As measured, Co (Fm-3m) has a C12 of 160 GPa (298 K), a C44 of 92 GPa (298 K) and a Poisson's ratio of 0.337 (β (fcc), 298 K). As measured, Co (P63/mmc) has a transverse speed of sound of 3.04 km/s (polycrystal). As measured, Co (cubic close-packed (fcc), nanocrystalline, Fm-3m) has an ordered moment of 1.8 μB (film, 21.6 nm, for Co, 300 K, SQUID magnetometry). As measured, Co (hcp, P63/mmc) has a longitudinal speed of sound of 5798 m/s (polycrystal). At the vdW-DF2 level, fcc cobalt shows a C12 of 148.0 GPa, a C44 of 113.6 GPa, a max. atomic spin moment ms of 1.682 Bohr magnetons, a Poisson's ratio from the Hill-averaged bulk and shear moduli of 0.308, a longitudinal wave velocity of the polycrystalline aggregate of 5.808 km/s and a transverse wave speed cT in a polycrystalline solid of 3.059 km/s.